Simulation summary

* fluorite-type TiH₂, pressurized to 4.5 GPa: BLYP volume 7 Å³ per atom [measured: TiH2 (Fm-3m) at ambient pressure: volume 7.42 Å³/atom (diffraction)]
* NbWO4 (space group P21/c), at 4 GPa: vdW-DF-cx density of states within about 0.4 eV of the Fermi level 0.911 states/eV per atom
* NbTi3Si2Ge2 (space group Pm), +1.5% biaxial strain in the (001) plane: PET-MAD-S 1.6 (machine-learned potential) energy relative to the unstrained cell 4.914 meV/atom, mean in-plane stress, positive in tension 3.091 GPa
* VMn₂As₁₂ (space group C2/c, #15): DFT (PBE) energy of formation -0.1 eV per atom
* Li₃Ni₃TeO₈ (space group R3̄m, #166), biaxially strained by -2.4% in the (0001) plane, cell otherwise fixed: DFT (PBEsol) density of states within about 0.4 eV of the Fermi level 0.236 states/eV per atom, spin polarisation near the Fermi level 81.78 %, largest spin moment on one atom 1.260 μB, energy relative to the unstrained cell 13.22 meV/atom, mean in-plane stress, positive in tension -8.799 GPa
* Ni (space group Fm3̄m, #225): DFT (PBEsol) net moment 0.7 μB per atom [measured: saturation moment per atom 0.6 μB (bulk)]
* In₂PSb (space group P3m1, #156): PBE+SOC calculated band gap 0.0 eV
* PtPd2NiSi2 (space group P-4m2): PET-OMat-S (machine-learned potential) (remark: without LO-TO splitting) top optical phonon 358 cm⁻¹
* B1 SiC, biaxially strained by +3% in the (001) plane, cell otherwise fixed: r2SCAN meta-GGA calculated band gap 0.0 eV [measured: unstrained SiC (6H, P63mc): band gap 3.02 eV]
* GeF₂ (space group P2₁2₁2₁, #19): rev-vdW-DF2 volume 16 Å³ per atom [measured: volume 16.73 Å³/atom (diffraction)]
* CoNiCu2 (space group Imm2), -1.5% uniaxial strain along [001]: DFT (PBE) net moment 0.5 μB per atom
* WPtSe₄ (space group P2/m, #10): r²SCAN+rVV10 lattice constant a 5.687 Å, lattice constant b 3.545 Å, lattice constant c 6.491 Å, density 8.820 g/cm³, mean distance to the nearest neighbour 2.527 Å, β of the conventional cell 91.60 °
* Ca2TiSnO6 (space group I4/m): DFT (PBE) (remark: without LO-TO splitting) top optical phonon 771 cm⁻¹
* TaNbRu2Co2 (space group Imm2), -1.5% uniaxial strain along [010]: DFT (PBEsol) volume 14 Å³ per atom
* InGaS2 (space group R3m): PBE+D3(BJ) volume 24 Å³ per atom
* BAlN₂ (space group C2, #5): SevenNet-0 (machine-learned potential) energy of formation -1.1 eV per atom